Computed values

When Ga3BNAs3 (Pmm2) is calculated with HISS, the cell volume per atom is 16.9 Å³ per atom.
We ran PET-OMAD-S (machine-learned potential) on Ti₃NbAl₄ (C2/m) and found that its polycrystalline shear modulus in the Voigt-Reuss-Hill approximation is 63.99 GPa, its VRH-averaged elastic modulus E is 161.4 GPa, its VRH Poisson's ratio is 0.261, its longitudinal acoustic velocity (polycrystalline average) is 6.641 km/s, its transverse wave speed c_T in a polycrystalline solid is 3.775 km/s and its θ_D^el is 496.6 K.
When Mg₂Zn₃Se₃Te₂ (Cm) is calculated with LDA, the m_e* is 0.11 m_e.
We ran r2SCAN+rVV10 on NbRu₅ (P6̄2m) and found that its cell volume per atom is 14.1 Å³ per atom.
When Ta₄GaZnC₂ (P6̄m2) is calculated with PBEsol, the density of states within about 0.2 eV of the Fermi energy is 0.348 states/eV per atom, the polycrystalline shear modulus in the Voigt-Reuss-Hill approximation is 118.2 GPa, the VRH-averaged elastic modulus E is 296.5 GPa, the C11 is 362.3 GPa, the C12 is 122.7 GPa and the C13 is 134.5 GPa.
We ran PBEsol on Ti₃N₂ (R3m) (on the lattice of Hf3N2) and found that its density of states within about 0.2 eV of the Fermi energy is 0.897 states/eV per atom, its Drude ħω_p (rms average over x, y and z) is 2.295 eV and its ρ_0λ averaged over transport directions is 20.06 10⁻¹⁶ Ω m².
We ran HSE06 on LaCuTe (P6̄m2) (on the lattice of LaPdTe) and found that its wavenumber of the lowest-lying optical phonon at the Brillouin zone centre (negative if imaginary) is -52.62 cm-1.
We ran r2SCAN+rVV10 on ordered PbS₀.₈Se₀.₂ (I4/mmm) and found that its m_h* (harmonic average over directions) is 0.140 m_e.
We ran HSE06 on InNbO4 (P2/c) (at 4 GPa) and found that its cell volume per atom is 11.8 Å³ per atom. When InNbO4 (P2/c) at ambient pressure is measured, the volume is 11.96 Å³/atom (diffraction).
We ran N12-SX on SiC2P4 (Pn-3m) and found that its calculated electronic band gap is 0.00 eV.
We ran PBEsol on Ru₂Ni₂Co (Immm) and found that its cell volume per atom is 11.6 Å³ per atom.
We ran PBEsol on SrPdCd (P6̄m2) and found that its (ρλ)_ab is 13.59 10⁻¹⁶ Ω m², its ρ_0 × λ (∥ c) is 23.68 10⁻¹⁶ Ω m², its VRH Poisson's ratio is 0.367, its longitudinal acoustic velocity (polycrystalline average) is 3.177 km/s, its transverse wave speed c_T in a polycrystalline solid is 1.458 km/s and its θ_D^el is 166.2 K.
We ran r2SCAN+rVV10 on LaNiAgGa (R3m) and found that its density of states within about 0.2 eV of the Fermi energy is 0.686 states/eV per atom and its Fermi velocity averaged over the Fermi surface is 3.830 10⁵ m/s.
We ran rVV10 on ZrPt2S2Se4 (P3m1) and found that its B_0 is 44 GPa.
When BeCd₂Te₃ (P3m1) is calculated with PBEsol+D3(BJ), the calculated electronic band gap is 0.99 eV.
When ordered Sr₀.₅Ca₀.₅O (I4₁/amd) is calculated with r²SCAN, the structural energy difference relative to the R3̄m form is 6.29 meV/atom.